Fe3Ge (P63/mmc): calculated and measured properties

### Volume
| source | value | notes |
|---|---|---|
| SevenNet-l3i5 (machine-learned potential) | 12.03 Å³/atom | calculated |
| DFT-LDA | 10.73 Å³/atom | calculated |
| experiment | 12.21 Å³/atom | diffraction |

### Net moment
| source | value | notes |
|---|---|---|
| DFT-LDA | 0.97 μB/atom | calculated |
| experiment | 1.65 μB | saturation moment per atom, hexagonal D0_19 (ε), 0 K |
| experiment | 1.43 μB | saturation moment per atom, Ni3Sn type |

### Lattice constant a
| source | value | notes |
|---|---|---|
| DFT-LDA | 4.955 Å | calculated |
| experiment | 5.19 Å | hexagonal D0_19 (ε) |
| experiment | 5.169 Å | diffraction |
| experiment | 5.174 Å | DO19 (Ni3Sn type), powder, X-ray diffraction |

### Lattice constant c
| source | value | notes |
|---|---|---|
| DFT-LDA | 4.037 Å | calculated |
| experiment | 4.222 Å | diffraction |